Computed values

ordered Rb0.75Na0.25Pb (Cmcm) / DFT-r2SCAN / bulk modulus 12 GPa
Mg6PdIn3 (P21/m) / DFT-r2SCAN / formation energy -0.23 eV per atom
ZnBeTe2 (P-4m2), non-spin-polarized / HSEsol / formation energy -0.52 eV per atom
ordered CuBSe0.5S1.5 (C2) / the study of doping limits (r2SCAN, against HSE06's band edges) / n-type doping limit below the conduction-band bottom 1.68 eV / p-type doping limit above the valence-band top -0.70 eV
lithium zinc chloride (Li2ZnCl4) (Fd-3m) / DFT-r2SCAN / density 2.67 g/cm³ / energy above competing phases -4 meV/atom / cohesive energy 3.18 eV/atom
YFe10Si2 (C2/m) / DFT-r2SCAN / bulk modulus 130 GPa
Bi2In4O9 (Pbam) / DFT-r2SCAN / bulk modulus 74 GPa
In6SnBr8 (R-3), Zn dopant on an In site / the study of a defect (r2SCAN+rVV10, against HSE06's band edges) / defect's formation energy in mid-gap, under the growth that favours it 0.71 eV
Ti2AlSb3 (P-4m2) / DFT-r2SCAN / shear modulus 72 GPa / Young's modulus 174 GPa
PrCuGa2 (Cmcm) / DFT-r2SCAN / density 7.26 g/cm³ / energy above competing phases 9 meV/atom / states at Fermi level 0.51 per eV per atom
Y2Co2O7 (Fd-3m) / DFT-r2SCAN / magnetic moment 0.00 μB per atom
ZrGa8C7 (R-3m) / DFT-HSE06 / magnetic moment 0.00 μB per atom
Ti35V (P-6m2) / DFT-r2SCAN / density 4.62 g/cm³ / energy above competing phases 34 meV/atom / cohesive energy 4.66 eV/atom / states at Fermi level 0.86 per eV per atom
magnesium metaniobate (MgNb2O6) (P4_2/mnm) / r2SCAN+rVV10 / density 4.99 g/cm³ / energy above competing phases 37 meV/atom / cohesive energy 6.61 eV/atom; vs experiment: MgNb2O6 (magnocolumbite, Pbcn): density 4.99 g/cm³
mercury(I) nitrate (HgNO3) (P2_1), (001) surface plane / DFT-r2SCAN / surface energy 0.13 J/m²
Sn2GeF8 (C2/m) / DFT-HSE06 / computed band gap 4.91 eV
LuIn7Al24P32 (P-43m) / r2SCANh / volume 21.7 Å³ per atom
Ca6Cd2O (C2/m) / r2SCAN+rVV10 (remark: the magnetic order is undecided) / magnetic moment 0.08 μB per atom
ordered Cd0.75Zn0.25S (I-42m), neutral Zn vacancy / r2SCAN+rVV10 / change of the net moment by a vacancy 0.00 μB
ordered CdTe0.8Se0.2 (P3m1) / G0W0 with spin-orbit coupling / computed band gap 1.10 eV; vs experiment: CdTe0.8Se0.2 (alloy, F-43m): band gap 1.43 eV (photoluminescence)
GdDy3Ni4 (Pm) / DFT-r2SCAN / shear modulus 20 GPa / Young's modulus 56 GPa
NaBi2FeO6 (R3) / r2SCAN+U / shear modulus 49 GPa / Young's modulus 127 GPa
Sc3AsS (Pnma), (013) surface plane / DFT-r2SCAN (remark: on (013), next to Sc) / energy of H2O's fragments side by side in r2SCAN -4.26 eV
CsGeTaS5 (P-1) / r2SCAN+rVV10 / formation energy -1.03 eV per atom
NiPdO2 (R-3m) / DFT-r2SCAN (remark: the magnetic order is undecided) / magnetic moment 0.26 μB per atom
V3Ga2C (P4_132) / DFT-r2SCAN / bulk modulus 206 GPa
TbNb6Sn6 (P6/mmm) / DFT-r2SCAN / formation energy -0.36 eV per atom
AlB2-type CaGa2 (P6/mmm), (10-11) surface / DFT-r2SCAN / work function 2.80 eV
Cs16Ag7Nd8MgBr48 (Fm-3m) / HSEsol / density 4.52 g/cm³ / energy above competing phases 58 meV/atom
K2ZnGeO4 (Pca21) / an optimally tuned hybrid (PBE-based, with a spin-orbit correction) / computed excess of the least direct gap over the band gap, by the optimally tuned hybrid 0.03 eV
PrMgSi2 (I4_1/amd) / DFT-r2SCAN / volume 21.1 Å³ per atom
alpha-Y2Si2O7 (P-1), interstitial Cu / r2SCAN, against HSE06's band edges / defect's donor level, below the conduction-band bottom 1.69 eV / defect's deepest level, from the nearer band edge 2.49 eV / defect's acceptor level, above the valence-band top 4.85 eV